First-principles data

r²SCAN gives LaCu<sub>2</sub>InO<sub>4</sub> [P-3m1] (remark: without LO-TO splitting) a top zone-centre optical mode of 709 cm^-1.

When WSe2 (P63/mmc) is measured, the highest zone-centre phonon is 310 cm⁻¹ (resonant Raman scattering). r2SCAN+rVV10 predicts that 2H-WSe<sub>2</sub> (remark: without LO-TO splitting) has a top zone-centre optical mode of 310 cm^-1.

r2SCAN+rVV10 gives NaAlTe2 [I4/mcm] (remark: without LO-TO splitting) a top zone-centre optical mode of 346 cm^-1.

r2SCAN+U predicts that Bi<sub>6</sub>FeNb<sub>3</sub>O<sub>18</sub> [P1] (remark: without LO-TO splitting) has a top zone-centre optical mode of 875 cm^-1.